Within r2SCANh, LiGaSSe (I212121) (-3% biaxial strain in the (010) plane) is found to have a calculated energy band gap of 3.85 eV. Within AM05, ordered CdSe0.6Te0.4 (Imm2) (+1.6% biaxial (010) strain at constant perpendicular cell length) is found to have a calculated energy band gap of 0.38 eV. When CdSe0.6Te0.4 (hexagonal, P63mc) is measured, the band gap is 1.55 eV (film, optical absorption). Within MACE-MPA-0 (machine-learned potential), NiCu3In2 (P-3m1) is found to have an incompressibility of 114 GPa. Within optB88-vdW, L12 MnNi3 (+2% axial strain in the [110] direction) is found to have a net spin moment of 1.19 Bohr magnetons per atom. Experiment gives unstrained MnNi3 (Cu3Au(L1_2) type, ordered, Pm-3m) a saturation moment per atom of 1.1 μB (extrapolated to 0 K, highest reported value). Within PBEsol, InZn2 (I4/mmm) is found to have a lowest zone-center optical phonon frequency (negative if imaginary) of 34.74 cm^-1. Within PBEsol, Mg3SSe2 (Immm) (remark: without LO-TO splitting) is found to have a highest phonon wavenumber at q = 0 (without LO–TO splitting) of 260 cm^-1. Within PBEsol, YScIn2N4 (P4mm) (+2% biaxial strain parallel to (001)) is found to have a total energy per atom referenced to zero strain of 8.568 meV per atom and a mean in-plane stress (negative in compression) of 5.164 GPa. Within DD-r2SCANH, ScCd3AlO6 (R3m) is found to have a calculated E_g^dir of 2.929 eV.